Calculated properties

With r2SCAN meta-GGA, we obtain for WTaNbMo3 (Cmm2) a DOS within ~0.2 eV of EF of 0.500 states/eV per atom, a direction-averaged Drude plasma frequency of 6.982 eV and a ρ0λ averaged over transport directions of 8.550 10⁻¹⁶ Ω m².

Calculations on NaBaOH (P4/nmm) with revTPSS (remark: doubtful) yield a mh* (harmonic average over directions) of 1.615 m_0.

With HSE06 hybrid DFT, we obtain for Sc3Al (Pm-3m) a heat of formation of -0.26 eV atom⁻¹.

Calculations on Pt7Sn (Fm-3m) with LAK yield an average volume per atom of 16.5 Å³ per atom.

Calculations on Sr2MgTe3 (P-3m1) with DFT (PBEsol) yield an average volume per atom of 32.4 Å³ per atom.

With HSE06+BSE, we obtain for ScAl3N4 (Amm2) (under uniaxial strain of -1.6% in the [010] direction) a refractive index at 589 nm including excitonic effects of 2.392.

With LDA (VWN), we obtain for Zr3CuAu2Ga3Sn3 (P-1) (remark: doubtful: it includes the strain energy of another functional's geometry) a mixing enthalpy with respect to Pmmm ZrAuGaSn and Pmmm ZrCuGaSn of 4.618 meV/atom.

With DFT (PBEsol), we obtain for Mg2CdZnO4 (I-42m) (+2.4% biaxial strain in the (001) plane) an E_strain of 3.127 meV/atom and an average in-plane stress (tensile positive) of 1.557 GPa.

Calculations on Bi4As2Se3 (P-3m1) (-1% uniaxial strain along [1-100]) with HSE06+D3 yield a mean ε_trans of 0.303 %.

Calculations on Ba2MgAu (P3m1) with rSCAN yield a DOS within ~0.2 eV of EF of 1.075 states/eV per atom.

With DFT (PBEsol), we obtain for Cd2Sc3InO8 (R-3m) (ε_biax = -2.4% in the (0001) plane) an ε(0) of 14.1.

With DFT (PBEsol), we obtain for CdGa4Sb4S (R3m) an average volume per atom of 27.8 Å³ per atom.

Calculations on Mg2Zn2SeTe3 (P-4m2) (shear strain of +0.75% between the [100] and [001] directions) with DFT (PBEsol) yield a lowest zone-centre optic mode frequency (negative when imaginary) of 36.61 cm^-1.

Calculations on GeSiC2 (P-4m2) (pressurized to 10 GPa) with MACE-MPA-0+D3(BJ) (machine-learned potential) yield an average volume per atom of 10.7 Å³ per atom.

With HISS, we obtain for Sc3Ir2Zn (P4/mmm) a lowest zone-centre optic mode frequency (negative when imaginary) of 93.95 cm^-1.

Calculations on Mg4STe3 (Cm) (ε_biax = -1% in the (001) plane) with r2SCAN meta-GGA yield a lattice parameter a of 14.54 Å, a lattice constant b of 4.382 Å, a lattice constant c of 7.738 Å, a theoretical density of 3.499 g/cm^3, a mean distance to the closest neighbouring atom of 2.622 Å and a minimum distance from S to its nearest neighbors of 2.459 Å.

Calculations on TiNi2 (Cmcm) (+1% uniaxial strain along [010]) with DFT (PBEsol) yield an average volume per atom of 12.0 Å³ per atom.

With SevenNet-l3i5 (machine-learned potential), we obtain for Cu2ZnGeTe4 (I-4) (+2% uniaxial strain along [100], other dimensions held) (remark: without LO-TO splitting) an ω_max(Γ) of 204 cm^-1.

With r2SCAN meta-GGA, we obtain for Ga2SSe2 (Cc) a mh* (harmonic average over directions) of 0.614 m_0.

With Hartree-Fock, we obtain for MgHgZnSe3 (P3m1) (under biaxial strain of -3% in the (11-20) plane, other dimensions fixed) an E_strain of 20.40 meV/atom and an average in-plane stress (tensile positive) of -4.086 GPa.

With HSE06 hybrid DFT, we obtain for Ni2Al3 (I4/mmm) an average volume per atom of 12.5 Å³ per atom.

With HSE06 hybrid DFT, we obtain for VIrRh (P63/mmc) a lowest zone-centre optic mode frequency (negative when imaginary) of 121.4 cm^-1.

In experiments on GeTe (Fm-3m) at ambient pressure, the volume is 27.16 Å³/atom (diffraction). Calculations on alpha-germanium telluride (pressurized to 2 GPa) with HSE06 hybrid DFT yield an average volume per atom of 26.2 Å³ per atom.

With HSE06 hybrid DFT, we obtain for SrLaPt2Zn2 (P-3m1) a stiffness matrix element C11 of 96.74 GPa, a stiffness matrix element C12 of 102.5 GPa, a stiffness matrix element C13 of 43.21 GPa, a stiffness matrix element C33 of 66.47 GPa and a stiffness matrix element C44 of 19.85 GPa.